Calculated properties

Within DFT (PBEsol), RbCs3I4 (Cmmm) (remark: without LO-TO splitting) is found to have a maximum zone-center phonon frequency (no LO-TO splitting) of 71 cm^-1.
Within DFT (PBEsol), BaCaAg2Sn2 (Imm2) (-1.5% biaxial strain in the (100) plane) (remark: without LO-TO splitting) is found to have a maximum zone-center phonon frequency (no LO-TO splitting) of 160 cm^-1.
Within rVV10, NbS2 (P6_3/mmc) (remark: without LO-TO splitting) is found to have a maximum zone-center phonon frequency (no LO-TO splitting) of 389 cm^-1. Experimentally, NbS2 (3-layer polytype, R3m) has a highest zone-centre phonon of 450 cm⁻¹ (Raman spectroscopy).
Bi3Al2Ga (Pmn2_1) was studied in DFT (PBEsol) (remark: without LO-TO splitting), where its maximum zone-center phonon frequency (no LO-TO splitting) equals 297 cm^-1.
Within r2SCAN+D3(BJ), fluorite ZrO2 (remark: without LO-TO splitting) is found to have a maximum zone-center phonon frequency (no LO-TO splitting) of 580 cm^-1. Measurements on ZrO2 (monoclinic, P21/c) find a highest zone-centre phonon of 753 cm⁻¹ (powder, Raman spectroscopy).
OsSi4As4 (P1) was studied in PET-OMAD-S (machine-learned potential) (remark: without LO-TO splitting), where its maximum zone-center phonon frequency (no LO-TO splitting) equals 446 cm^-1.
Within HSE06 hybrid DFT, ZrTe (P-6m2) (+2.4% biaxial strain in the (10-10) plane, other dimensions held) (remark: without LO-TO splitting) is found to have a maximum zone-center phonon frequency (no LO-TO splitting) of 197 cm^-1.
In2Ga2AsSb3 (Pmm2) was studied in DFT (PBEsol) (remark: without LO-TO splitting), where its maximum zone-center phonon frequency (no LO-TO splitting) equals 219 cm^-1.
Within PET-OMat-S (machine-learned potential), Pb2SeTe (P4/nmm) (+2.4% biaxial strain in the (001) plane, other dimensions held) (remark: without LO-TO splitting) is found to have a maximum zone-center phonon frequency (no LO-TO splitting) of 122 cm^-1.
ZrAg2Cl6 (R-3) (+2% biaxial strain in the (0001) plane, other dimensions held) was studied in r2SCAN+D3(BJ) (remark: without LO-TO splitting), where its maximum zone-center phonon frequency (no LO-TO splitting) equals 323 cm^-1.
Within HSE06 hybrid DFT, Ir2Ti2Ca (I4/mmm) (at 2.5 GPa) (remark: without LO-TO splitting) is found to have a maximum zone-center phonon frequency (no LO-TO splitting) of 312 cm^-1.
Within DFT (PBEsol), RbLi2InBr5Cl (P1) (at 1 GPa) (remark: without LO-TO splitting) is found to have a maximum zone-center phonon frequency (no LO-TO splitting) of 304 cm^-1.
Within GFN1-xTB (tight binding), PbGe7 (P-4m2) (remark: without LO-TO splitting) is found to have a maximum zone-center phonon frequency (no LO-TO splitting) of 215 cm^-1.
Within PET-OMAD-S (machine-learned potential), Zn2CaO3 (P31m) (remark: without LO-TO splitting) is found to have a maximum zone-center phonon frequency (no LO-TO splitting) of 569 cm^-1.
Within DFT (PBEsol), MoTiTa2Si4 (Pmm2) (remark: without LO-TO splitting) is found to have a maximum zone-center phonon frequency (no LO-TO splitting) of 422 cm^-1.
CrTi2 (Cmcm) was studied in HSE06 hybrid DFT (remark: without LO-TO splitting), where its maximum zone-center phonon frequency (no LO-TO splitting) equals 325 cm^-1.
In3Al2P5 (I-4m2) was studied in GFN1-xTB (tight binding) (remark: without LO-TO splitting), where its maximum zone-center phonon frequency (no LO-TO splitting) equals 376 cm^-1.
Within MACE-MPA-0 (machine-learned potential), RuLa2Se (P4/mmm) (remark: without LO-TO splitting) is found to have a maximum zone-center phonon frequency (no LO-TO splitting) of 171 cm^-1.
InPb2O3F (P4/nmm) was studied in DFT (PBEsol) (remark: without LO-TO splitting), where its maximum zone-center phonon frequency (no LO-TO splitting) equals 635 cm^-1.
Within r2SCAN+D3(BJ), Hf2ZrSSe5 (Cm) (+1% biaxial strain in the (001) plane) (remark: without LO-TO splitting) is found to have a maximum zone-center phonon frequency (no LO-TO splitting) of 289 cm^-1.
Within SevenNet-l3i5 (machine-learned potential), VLiNaKS4 (I-4) (remark: without LO-TO splitting) is found to have a maximum zone-center phonon frequency (no LO-TO splitting) of 469 cm^-1.
Rb2SrOsO6 (Fm-3m) was studied in r2SCAN meta-GGA (remark: without LO-TO splitting), where its maximum zone-center phonon frequency (no LO-TO splitting) equals 849 cm^-1.
TeCl3 (Cm) was studied in PET-MAD-S 1.6+D3(BJ) (machine-learned potential) (remark: without LO-TO splitting), where its maximum zone-center phonon frequency (no LO-TO splitting) equals 326 cm^-1.
Within r2SCAN meta-GGA, Cu2MgSiTe4 (I-42m) (remark: without LO-TO splitting) is found to have a maximum zone-center phonon frequency (no LO-TO splitting) of 353 cm^-1.